CdZn4Se5 [No. 119] by HSEsol -> theoretical direct band gap 2.05 eV, theoretical E_gap with SO coupling 1.91 eV, crystallographic density Dx 5.45 g/cm^3, ΔE vs. competing phases 8 meV atom⁻¹; vs experiment: Cd0.2Zn0.8Se (alloy, zincblende, F-43m): band gap 2.37 eV (film, 300 K, spectroscopic ellipsometry)
GaAlO3 [R-3] by DD-r2SCANH with spin-orbit coupling -> difference between the lowest direct and fundamental band gaps (E_dir − Eg) in DD-r2SCANH 0.12 eV
Li3VSe4 [No. 215] by r2SCAN+rVV10 -> crystallographic density Dx 2.86 g/cm^3, ΔE vs. competing phases 59 meV atom⁻¹, cohesive energy per atom 3.64 eV atom⁻¹
tetragonal lithium metaborate by r2SCAN -> shear modulus 121 GPa, Young's modulus 294 GPa
Sr3AlO [No. 221] by r2SCAN -> net magnetization 0.00 μB/atom
NdBi3O6 [No. 146] by r2SCANh -> crystallographic density Dx 8.85 g/cm^3, ΔE vs. competing phases 102 meV atom⁻¹
Fe7Ni2 [No. 12] by r2SCAN -> crystallographic density Dx 8.08 g/cm^3, ΔE vs. competing phases 27 meV atom⁻¹, cohesive energy per atom 4.70 eV atom⁻¹, D(EF) 0.78 per eV per atom
Ag2InGaO4 [No. 164] by ensemble Monte Carlo (on r2SCAN's valleys corrected by HSE06) -> longitudinal electron mobility (∥ E, Monte Carlo) 400 cm²/Vs, mean electron velocity over the first 50 nm of travel (E = 300 kV/cm) 2.93 10⁷ cm/s
Sc6Ga2N [No. 225] by r2SCAN -> incompressibility 86 GPa
Zn3Al2SeS5 [No. 146] by HSE06 -> heat of formation -1.05 eV atom⁻¹
AgCdInSe3 [Cm] by HSE06 -> net magnetization 0.00 μB/atom
thallium bismuth sulfide [No. 166] by HSE06+D3 -> volume 25.8 Å3/atom; vs experiment: volume 26.59 Å³/atom (295 K, diffraction)
Ga4SnO8 [No. 12] by r2SCAN -> crystallographic density Dx 5.81 g/cm^3, ΔE vs. competing phases 10 meV atom⁻¹, cohesive energy per atom 4.90 eV atom⁻¹
double perovskite Sr2TbRuO6 by r2SCAN -> crystallographic density Dx 6.40 g/cm^3, ΔE vs. competing phases -20 meV atom⁻¹
CaAg2SiSe4 [No. 23], gap: own, wavelength: 589, thickness: 500 by r2SCAN with independent particles and r2SCANh's gap, where absorption reaches 1 per μm (remark: by direct transitions alone, 1.52 eV above the indirect gap) -> photon energy at α = 1 × 10⁴ cm⁻¹ 2.54 eV
Ag2HgSnS4 [No. 121] by r2SCAN+rVV10 -> incompressibility 61 GPa
CuAuS [No. 57], temperature: 300 by Boltzmann equation in r2SCAN -> ⟨Γ/ω⟩ (phonon BTE, r2SCAN, 300 K) 14.18 %
Sc4ZnAl3 [R-3m] by anisotropic Eliashberg theory in r2SCAN -> anisotropic Migdal–Eliashberg critical temperature Tc (r²SCAN, SOC-corrected where applicable) 0.0 K
NdMn2Si2 [No. 139] by r2SCAN (remark: 4f levels left out) -> theoretical band-gap energy 0.00 eV
Sc6FeAs2 [No. 189] by r2SCAN+rVV10 -> theoretical band-gap energy 0.00 eV
Cs2NaAsBr6 [Fm-3m] by r2SCAN+rVV10 -> m*_DOS,e 1.09 m₀, valence-band DOS effective mass 7.29 m₀, minimum energy separation to the next conduction band for states near the CBM 1.07 eV, lightest principal electron mass 0.44 m₀, largest principal value of the conduction-band effective mass tensor 0.44 m₀, splitting between the spin-up and spin-down conduction band minima 0.00 eV
Nb2BN [No. 63], (010)-oriented surface by r2SCAN -> surface energy γ 1.69 J/m2
Co3S8 [No. 148] by r2SCAN -> net magnetization 0.09 μB/atom
Ni3RhSi4 [No. 6], (011)-oriented surface, spin polarization neglected by r2SCAN -> surface energy γ 1.68 J/m2